BaLa₂PdO₅ (space group P4/mbm, #127) was studied in TM, where its calculated widest gap near the Fermi level equals 2.691 eV and its calculated gap between filled and empty levels equals 2.691 eV.

Within HSE06, Zn_Al in AlBP₂ (space group Pmn2₁, #31) (1 of 8 replaced) is found to have a calculated widest gap near the Fermi level of 0.674 eV and a calculated gap between filled and empty levels of 0.000 eV.

Within RS-DDH, Pd_Si in 2H-SiC (1 of 24 replaced) is found to have a calculated widest gap near the Fermi level of 1.247 eV, a calculated gap between filled and empty levels of 1.201 eV, a net spin moment of the cell of 2 μB and a largest spin moment on one atom of 0.593 μB. Experimentally, undoped SiC (2H, P63mc) has a band gap of 3.2 eV.

Within r²SCAN, a neutral Pb vacancy (site 2 of 4) in Pb8SSe7 (space group Pmmm) (32-atom cell) is found to have a calculated widest gap near the Fermi level of 0.736 eV and a calculated gap between filled and empty levels of 0.000 eV.

Within PBEsol+U+SOC, A-type Y2O3 (space group P-3m1) is found to have a calculated widest gap near the Fermi level of 4.120 eV and a calculated gap between filled and empty levels of 4.120 eV. In the lab, Y2O3 (Ia-3) shows a band gap of 5.6 eV (approximate value).

Ca2ZnN2 (space group I4/mmm) was studied in PBE0, where its calculated widest gap near the Fermi level equals 2.330 eV and its calculated gap between filled and empty levels equals 2.330 eV. Experimentally, Ca2ZnN2 (I4/mmm) has a band gap of 1.6 eV (crystalline Ca2ZnN2, powder).

Within r²SCAN, Sb_Si in MgCu₂SiSe₃Te (space group Cm, #8) (1 of 4 replaced) is found to have a calculated widest gap near the Fermi level of 0.825 eV and a calculated gap between filled and empty levels of 0.000 eV.

Within DD-r2SCANH, ZnTe (space group P6₄22, #181) is found to have a calculated widest gap near the Fermi level of 1.437 eV and a calculated gap between filled and empty levels of 1.437 eV. In experiments on ZnTe (cubic, F-43m), the band gap is 2.26 eV (300 K).

Si_Ge⁰ (site 3 of 3) in Ge₃Si₁₁ (space group Cm, #8) (calculated in a cell of 28 atoms) was studied in GW (G0W0 from r2SCAN), where its calculated widest gap near the Fermi level equals 1.102 eV and its calculated gap between filled and empty levels equals 1.102 eV.

Within HSE06, Na_Ca (site 3 of 3) in CaGeO₃ wollastonite (1 of 6 replaced) is found to have a calculated widest gap near the Fermi level of 4.021 eV, a calculated gap between filled and empty levels of 1.097 eV, a net spin moment of the cell of 1 μB and a largest spin moment on one atom of 0.638 μB.

Zn_Li in LiMgH₃ (space group R3̄, #148) (1 of 8 replaced) was studied in HSE06 (remark: doubtful: a hybrid seldom loses a moment, so this one has probably kept a false state from its start), where its calculated widest gap near the Fermi level equals 3.716 eV, its calculated gap between filled and empty levels equals 0.000 eV, its net spin moment of the cell equals 0.000 μB and its largest spin moment on one atom equals 0.000 μB.

In2S3 (space group Cm) was studied in PBEsol, where its calculated widest gap near the Fermi level equals 0.709 eV and its calculated gap between filled and empty levels equals 0.709 eV. Experiment gives In2S3 (β, I41/amd) a band gap of 2.0 eV (direct).

Within HSE06, Liᵢ⁰ in ordered Sc₀.₆₂₅In₀.₃₇₅N (space group Amm2, #38) (calculated in a cell of 32 atoms) is found to have a calculated widest gap near the Fermi level of 2.041 eV and a calculated gap between filled and empty levels of 0.000 eV.

Within PBEsol, Si_P (site 1 of 2) in ordered AlP₀.₅As₀.₂₅Sb₀.₂₅ (space group I4̄, #82) (1 of 8 replaced) (remark: doubtful) is found to have a calculated widest gap near the Fermi level of 0.509 eV.

Si_Ge (site 1 of 2) in ordered Zr₀.₅Ti₀.₅GeO₄ (space group P2, #3) (1 of 4 replaced) was studied in Hartree-Fock, where its calculated widest gap near the Fermi level equals 13.70 eV and its calculated gap between filled and empty levels equals 13.70 eV.

Within r2SCAN+rVV10, V_O⁰ (site 1 of 3) in La₂MnNiO₆ (space group P2₁/c, #14) (calculated in a cell of 40 atoms) is found to have a calculated widest gap near the Fermi level of 0.974 eV and a calculated gap between filled and empty levels of 0.974 eV. In the lab, undoped La2MnNiO6 (P21/c) shows a band gap of 1.4 eV.

Oᵢ⁰ in Ba₂CuWO₆ (space group I4/mmm, #139) (calculated in a cell of 30 atoms) was studied in r²SCAN, where its calculated widest gap near the Fermi level equals 0.919 eV and its calculated gap between filled and empty levels equals 0.000 eV.

S_O (site 8 of 9) in La₄Y₂O₉ (space group P1, #1) (1 of 18 replaced) was studied in rev-vdW-DF2, where its calculated widest gap near the Fermi level equals 3.605 eV and its calculated gap between filled and empty levels equals 3.605 eV.

V_Cd⁰ (site 1 of 2) in MgCd₂Te₃ (space group P2₁, #4) (calculated in a cell of 24 atoms) was studied in r²SCAN (remark: doubtful: the moment doesn't fit the electron count, so bands are partly filled on this k-mesh), where its calculated widest gap near the Fermi level equals 1.597 eV and its calculated gap between filled and empty levels equals 0.000 eV.

Al_Ga in OsGa₂ (space group Fddd, #70) (1 of 24 replaced) was studied in HSE06, where its calculated widest gap near the Fermi level equals 1.239 eV and its calculated gap between filled and empty levels equals 1.239 eV.

GeBi₂Te₄ (space group R3̄m, #166) was studied in LAK, where its calculated widest gap near the Fermi level equals 0.793 eV and its calculated gap between filled and empty levels equals 0.793 eV. Measurements on it find a band gap of 0.2 eV (0 K).

Within AK13, a neutral Cu-on-In antisite in Cu2BiInSe4 (space group I-42m) (32-atom cell) is found to have a calculated widest gap near the Fermi level of 1.062 eV and a calculated gap between filled and empty levels of 0.000 eV.

Ga_Al⁰ (site 2 of 6) in ordered Sc₀.₁₂₅Ga₀.₁₂₅Al₀.₇₅N (space group Pm, #6) (calculated in a cell of 32 atoms) was studied in r²SCAN, where its calculated widest gap near the Fermi level equals 4.055 eV and its calculated gap between filled and empty levels equals 4.055 eV.

Within r²SCAN, a neutral Se-on-Hg antisite in HgGaAlS3Se (space group P1) (35-atom cell) is found to have a calculated widest gap near the Fermi level of 1.630 eV and a calculated gap between filled and empty levels of 1.630 eV.

HfO₂ (space group Pca2₁, #29) was studied in WC, where its calculated widest gap near the Fermi level equals 4.324 eV and its calculated gap between filled and empty levels equals 4.324 eV. Measurements on HfO2 (phase not stated) find a band gap of 5.68 eV (approximate value).

Within SCAN0, ordered MgGa₀.₅Al₁.₅O₄ (space group R3m, #160) is found to have a calculated widest gap near the Fermi level of 6.633 eV and a calculated gap between filled and empty levels of 6.633 eV.

CsYbS₂ (space group R3̄m, #166) was studied in r²SCAN (remark: 4f levels left out), where its calculated widest gap near the Fermi level equals 2.495 eV and its calculated gap between filled and empty levels equals 2.495 eV.

Zn_Cu in YCuSnS₃ (space group Ama2, #40) (1 of 6 replaced) was studied in PBEsol, where its calculated widest gap near the Fermi level equals 1.271 eV and its calculated gap between filled and empty levels equals 0.000 eV.

Within PBEsol, a neutral Sr vacancy (site 1 of 2) in Sr2TlInI6 (space group R3) (30-atom cell) (remark: doubtful) is found to have a calculated widest gap near the Fermi level of 1.665 eV.

Within r2SCAN+D3(BJ)-ATM, ordered Mg₀.₆₂₅Zn₀.₃₇₅O (space group R3̄m, #166) is found to have a calculated widest gap near the Fermi level of 2.678 eV and a calculated gap between filled and empty levels of 2.678 eV.

Ge_O (site 1 of 3) in molybdite (MoO₃) (8.33% Ge substitution) was studied in DD-r2SCANH (remark: doubtful), where its calculated widest gap near the Fermi level equals 1.294 eV, its net spin moment of the cell equals 0.125 μB and its largest spin moment on one atom equals 0.111 μB. As measured, undoped MoO3 (orthorhombic alpha-MoO3, Pnma) has a band gap of 3.2 eV.

Pb substituting for Sn (site 2 of 3) in Sn3PtS5Se3 (space group P3m1) (1 in 9) was studied in HSE06+D3(BJ), where its calculated widest gap near the Fermi level equals 0.647 eV and its calculated gap between filled and empty levels equals 0.647 eV.